Simulation summary

crystal, system, theory, result, observed
Si, -, PBEsol, volume 20.1 Å³ per atom, volume 20.02 Å³/atom (diffraction)
SbVTeSe3, sheet, PBE, density of states within about 0.4 eV of the Fermi level 0.491 states/eV per atom; spin polarisation near the Fermi level 41.03 %; largest spin moment on one atom 1.129 μB, -